Computed values

Crystal  Space group  System  Method  Mean atomic volume [Å³ per atom]  experiment
monoclinic Sr4Te2BrCl3  Cm, monoclinic  -  PBEsol  32  -
cubic Rb4ClBr3  Pm-3m, cubic  -  vdW-DF2  41  -
monoclinic Na2LiAgAu2C6  C2, monoclinic  -  r2SCAN  19  -
pyrochlore Lu2V2O7  Fd-3m, cubic  -  r²SCAN+D3(BJ)  11  -
tetragonal K2TlTaSe4  I-42m, tetragonal  -  r2SCAN  32  -
monoclinic RbLiZnS2  C2/c, monoclinic  -  r2SCAN  22  -
hexagonal silica  P6322, hexagonal  +0.8% uniaxial strain parallel to [0001]  PET-OMAD-S (machine-learned potential)  16  unstrained SiO2 (P3221): volume = 12.57 Å³/atom (diffraction)
cubic spinel zinc germanate  Fd-3m, cubic  -  r²SCAN+D3(BJ)-ATM  10  Zn2GeO4 (R-3): volume = 13.41 Å³/atom (diffraction)